Simulation summary

Q: What does PBE give for ordered Mg₀.₂₅Zn₀.₇₅O [Pm-3m]?
A: The average ε_∞ is 4.916, the long-wavelength index of refraction (isotropic average) is 2.217 and the optical anisotropy Δn (n_e − n_o) is 0.000.

Q: What does PBE give for NbCo₃ [P4/mmm] (at a (001) biaxial strain of -2%)?
A: The D(E) averaged from about 0.4 eV below to about 0.4 eV above E_F is 1.073 states/eV per atom.

Q: What does PBE give for delta′-Ti₂N(110) [I4₁/amd] (4.4 Å thick layer)?
A: The work function Φ is 3.1 eV.

Q: What does PBE+D3 give for Bi substituting for Cd in CdZnS2 [P-4m2] (under -1.5% of biaxial strain in the (001) plane, 1 in 8) (remark: doubtful)?
A: The M_tot per cell is 0.926 Bohr magnetons.

Q: What does PBE+D3(BJ) give for CsSrCl3 [Cmcm]?
A: The calculated E_gap is 5.3 eV.

Q: What does PBEsol give for substitutional O on the N site in ZrN [P-3m1] (site fraction 1/18)?
A: The D(E) averaged from about 0.4 eV below to about 0.4 eV above E_F is 0.395 states/eV per atom.

Task: estimate the MACE-MPA-0 (machine-learned potential) result for InCu3O2 [R-3m].
Answer: mean atomic volume 16 Å3/atom

Task: estimate the r²SCAN result for alpha-cristobalite SiO₂.
Answer: mean atomic volume 14 Å3/atom
Experiment gives SiO2 (P41212) a volume of 14.27 Å³/atom (diffraction).